DFT results

DFT (PBEsol) run on Nb₄Mo₂C₃ (niobium molybdenum carbide) (P3m1) finished: ΔEf = -0.4 eV per atom
DFT (LDA) run on tetragonal Mo₂N finished: computed Eg = 0.0 eV [experiment: Mo2N (phase not stated): band gap = 0 eV (a metal, no gap)]
DD-r²SCANH run on 1T-PtS₂ finished: computed min. direct gap = 1.460 eV
SevenNet-l3i5 (machine-learned potential) run on Cs₂InCl₅ (cesium indium chloride) (P4/mmm) finished: Hill shear modulus = 4.22 GPa, isotropic Young's modulus in the Voigt–Reuss–Hill (VRH) scheme = 10.92 GPa, C11 = 14.53 GPa, C12 = 1.38 GPa, C13 = 5.51 GPa, C33 = 35.06 GPa
DFT (PBEsol) run on Y6As2Sb3Bi (C2/m) finished: computed Eg = 0.0 eV
HLE17 run on CO (Pnma), at 0.5 GPa finished: lowest photon energy hν with α ≥ 10 μm⁻¹ = 6.869 eV, reflectance (589 nm) = 2.525 %, refractive index at a wavelength of 589 nm = 1.378, extinction coefficient at 589 nm = 0.000, refractive index at a wavelength of 193 nm = 1.631, extinction coefficient at 193 nm = 0.001 [experiment: CO (P213): refractive index = 1.3 (film, at 632.8 nm, 20 K, laser interferometry)]
DFT (PBEsol) run on NaFeP (sodium iron phosphide) (P4/nmm), under 1.5 GPa finished: electronic density of states near the Fermi level (within about 0.2 eV) = 0.427 states/eV per atom
DFT (PBEsol) run on Sr₂FeIr₄Ge₃ (strontium iron iridium germanide) (P-4m2), under uniaxial strain of +1.5% in the [110] direction finished: lattice parameter along the a axis = 4.225 Å, unit-cell parameter c = 10.25 Å, ρ_calc = 11.06 g/cm^3, mean nearest-neighbour distance = 2.630 Å, shortest Fe–X distance (X in the first shell) = 2.481 Å, longest Fe bond length in the first coordination shell = 2.481 Å
SCAN+rVV10 run on intermetallic LuTiZr₆ (P-6m2) finished: electronic density of states near the Fermi level (within about 0.2 eV) = 0.727 states/eV per atom
rev-vdW-DF2 run on NaHSe (C2/m) (remark: doubtful) finished: unit-cell parameter c = 7.250 Å
PBE0-1/3 run on C₂H₆N₁₀S₂ (P-1), (001)-plane biaxial strain: +0.5% finished: computed Eg = 4.8 eV
PBEsol+D3(BJ)-ATM run on Nb₂Se₃ (niobium selenide) (P2₁/m) finished: computed Eg = 0.0 eV [experiment: band gap = 0 eV (a metal, no gap)]
WC run on Co3AgAl4 (Im-3m) (remark: doubtful: it includes the strain energy of another functional's geometry) finished: ΔEf = -0.4 eV per atom
PBEsol+DMFT run on Ni₂CoSi (nickel cobalt silicide) (F-43m) finished: largest lasting magnetic moment of any d shell in the paramagnetic regime = 0.350 Bohr magnetons, largest instantaneous d-electron local moment = 1.410 Bohr magnetons, m*/m_band = 1.601
EV93 run on intermetallic Ta₅V₂ (R-3m) finished: electronic density of states near the Fermi level (within about 0.2 eV) = 1.461 states/eV per atom
DFT (PBEsol) run on ZnAl₂O₄ spinel, under uniaxial strain of -0.5% in the [110] direction finished: strain energy = 0.238 meV atom⁻¹, applied uniaxial stress (σ > 0 for tension) = -1.417 GPa
DFT (PBEsol) run on intermetallic Ni₁₂Ag₃Sn (P4/mmm) finished: average volume per atom = 12 Å³ per atom
r²SCAN+D3(BJ) run on La₂SbBr₂ (P-3m1) finished: electronic density of states near the Fermi level (within about 0.2 eV) = 0.390 states/eV per atom
SevenNet-0 (machine-learned potential) run on Y₈Te₃ (yttrium telluride) (R-3m) (remark: without LO-TO splitting) finished: ω_max(Γ) = 177 cm-1
TM run on CrRuFe₂P₄ (chromium ruthenium iron phosphide) (Pm) finished: electronic density of states near the Fermi level (within about 0.2 eV) = 0.356 states/eV per atom, degree of spin polarisation around EF = -61.56 %, largest local magnetic moment (spin contribution) = 1.136 Bohr magnetons
PET-OMat-S (machine-learned potential) run on Bi₂YS₄Cl (C2/m), under 1 GPa finished: average volume per atom = 24 Å³ per atom
DFT (PBEsol) run on In2Ga2N2AsSb (C2) finished: ΔEf = -0.1 eV per atom
DFT (PBEsol) run on MgGa₂GeN₄ (Pmm2), cell parameters taken from MgGa₂SnN₄ finished: Hill shear modulus = 83.52 GPa, isotropic Young's modulus in the Voigt–Reuss–Hill (VRH) scheme = 200.4 GPa, ν_VRH = 0.200, polycrystalline longitudinal sound velocity = 6.810 km/s, transverse sound velocity vt of the polycrystalline aggregate = 4.172 km/s
DFT (PBEsol) run on Gd₃Al₅O₁₂ garnet, cell parameters taken from Gd₃Ga₅O₁₂ finished: net spin moment = 1.1 μB per atom